NbW3Se8 in Pmm2
functional: GFN1-xTB (tight binding)
bulk modulus B0: 53 GPa

gamma-germanium telluride
functional: rev-vdW-DF2
volume per atom: 29.6 Å³/atom
experiment: GeTe (Fm-3m): volume 26.81 Å³/atom (diffraction)

GeSi3 in P-4m2, +2% biaxial strain in the (100) plane
functional: Tersoff (force field)
E_strain: 9.635 meV per atom
mean in-plane stress σ∥ (positive = tensile): 3.632 GPa

tetragonal tin dioxide in P4_2/nmc
functional: RPBE
volume per atom: 12.2 Å³/atom
experiment: SnO2 (P42/mnm): volume 11.91 Å³/atom (diffraction)

rhombohedral Zr3NbC4 in R-3m, +0.5% biaxial strain in the (0001) plane
functional: DFT (PBE)
out-of-plane strain normal to (0001): -0.287 %

MoSSe, two-dimensional structure, -1.5% biaxial strain in its plane
functional: DFT (PBEsol)
conduction band minimum below the vacuum level: 3.90 eV

hexagonal Ta3AlC2 in P6_3/mmc, -0.75% biaxial strain in the (0001) plane
functional: DFT (PBE)
lattice parameter along the a axis: 3.078 Å
c-axis length: 19.38 Å
density ρ: 12.41 g/cm^3
avg. NN distance rNN: 2.305 Å
d_min(Ta–first shell): 2.187 Å
distance from Ta to its farthest first-shell neighbor: 2.216 Å
experiment: unstrained Ta3AlC2 (MAX phase, P63/mmc): a = 3.09, c = 19.15 Å; unstrained Ta3AlC2 (P63/mmc): density 12.2 g/cm³ (theoretical density from lattice parameters)

monoclinic NbPtS4 in C2/m, at 1.5 GPa
functional: PBE+D3(BJ)
distance from Nb to its farthest first-shell neighbor: 2.466 Å
ΔV/V0: -3.322 %

YScAlN3 in P2/c, at 15 GPa
functional: HSE06 hybrid DFT
calculated direct gap Eg,dir: 1.220 eV

rhombohedral ordered Sn0.5Ge0.5Se in R-3m
functional: DFT (PBE)
ΔHf: -0.32 eV atom⁻¹

PtPdGeSi in P21/m, -1% biaxial strain in the (100) plane
functional: r2SCAN meta-GGA
distance from Si to its farthest first-shell neighbor: 2.582 Å
out-of-plane strain normal to (100): 1.045 %

monoclinic Li2NiAlO4 in C2/m, -1.5% biaxial strain in the (001) plane
functional: DFT (PBE)
net magnetization: 0.12 μB/atom

WGe2 in P6222
functional: revTPSS
D(E) averaged from about 0.2 eV below to about 0.2 eV above EF: 0.247 states/eV per atom

orthorhombic CsPbSnI5 in Fmmm
functional: DFT-LDA
remark: without LO-TO splitting
ω_max(Γ): 124 cm-1

orthorhombic TlBiMo2O6 in Pmm2, -1.5% biaxial strain in the (100) plane
functional: rev-vdW-DF2
D(E) averaged from about 0.2 eV below to about 0.2 eV above EF: 0.331 states/eV per atom
mean in-plane stress σ∥ (positive = tensile): -5.589 GPa

CrMn3Ge4 in R3
functional: DFT (PBE)
lattice parameter along the a axis: 6.736 Å
c-axis length: 8.258 Å
density ρ: 7.788 g/cm^3
avg. NN distance rNN: 2.423 Å
d_min(Cr–first shell): 2.417 Å
distance from Cr to its farthest first-shell neighbor: 2.932 Å

trigonal TaReAl10 in P312
functional: PET-OMat-S (machine-learned potential)
ΔHf: -0.19 eV atom⁻¹

rhombohedral RuCoSi4 in R-3m, at 2 GPa
functional: DFT (PBE)
D(E) averaged from about 0.2 eV below to about 0.2 eV above EF: 0.353 states/eV per atom

tetragonal ordered Ge0.9Si0.1 in I-4m2, +1.12% shear strain between [001] and [110]
functional: Tersoff (force field)
E_strain: 0.590 meV per atom
shear stress τ: 0.752 GPa

sigma-phase Ta2Al, at 10 GPa
functional: DFT (PBE)
D(E) averaged from about 0.4 eV below to about 0.4 eV above EF: 0.606 states/eV per atom

tetragonal ZnPb3O4 in P4mm, on the lattice of ZnSn3O4
functional: PBE+D3(BJ)
CBM effective mass: 0.45 m_e

tetragonal TiNiSi2 in P4/mmm, +2% uniaxial strain along [001]
functional: MACE-MPA-0 (machine-learned potential)
E_strain: 2.549 meV per atom
uniaxial stress (+ tensile, − compressive): 3.341 GPa

germanium, two-dimensional structure
functional: optB86b-vdW
D(E) averaged from about 0.2 eV below to about 0.2 eV above EF: 0.189 states/eV per atom

tetragonal RhIrAl2 in P4/mmm
functional: r2SCAN+rVV10
D(E) averaged from about 0.2 eV below to about 0.2 eV above EF: 0.254 states/eV per atom
⟨vF⟩: 4.624 10⁵ m/s

WMn in R-3m
functional: DFT (PBE)
remark: not the ground state; doubtful
net magnetization: 0.58 μB/atom

tetragonal lead titanate, +0.8% uniaxial strain along [110]
functional: r2SCAN meta-GGA
direction-averaged hole mass mh (harmonic mean): 0.519 m_e
E_strain: 0.484 meV per atom
uniaxial stress (+ tensile, − compressive): 1.107 GPa

CdSnSSe in R3m, on the lattice of PbSnSSe
functional: PBE0
calculated E_gap: 1.33 eV

orthorhombic V3B4 in Immm, -1% biaxial strain in the (010) plane
functional: r2SCAN meta-GGA
lattice parameter along the a axis: 2.940 Å
unit-cell parameter b: 3.046 Å
c-axis length: 13.03 Å
density ρ: 5.580 g/cm^3
avg. NN distance rNN: 1.940 Å
d_min(B–first shell): 1.710 Å
experiment: V3B4 (Immm): a = 2.986, b = 3.03, c = 13.18 Å (diffraction, on the paper's own axes); unstrained V3B4 (D7b, orthorhombic, Immm): density 5.44 g/cm³ (calculated from the unit cell)

cubic LiPtIn2 in Fm-3m
functional: DFT (PBEsol)
D(E) averaged from about 0.2 eV below to about 0.2 eV above EF: 0.248 states/eV per atom
⟨vF⟩: 10.88 10⁵ m/s
G_VRH: 35.52 GPa
modulus of elasticity (Hill average): 95.33 GPa
elastic tensor component C11: 120.0 GPa
elastic tensor component C12: 90.55 GPa

hexagonal LuRuB in P-62m, +2% biaxial strain in the (0001) plane
functional: DFT (PBEsol)
lattice parameter along the a axis: 6.687 Å
c-axis length: 3.247 Å
density ρ: 11.37 g/cm^3
avg. NN distance rNN: 2.470 Å
d_min(Ru–first shell): 2.305 Å
distance from Ru to its farthest first-shell neighbor: 2.903 Å

orthorhombic ordered CdS0.75Te0.25 in Amm2, +1% biaxial strain in the (010) plane
functional: PET-OMat-S (machine-learned potential)
E_strain: 1.224 meV per atom
mean in-plane stress σ∥ (positive = tensile): 0.709 GPa

tetragonal RbZrFeAs2 in I-4m2, spins ferromagnetic
functional: DFT (PBEsol)
volume per atom: 25.3 Å³/atom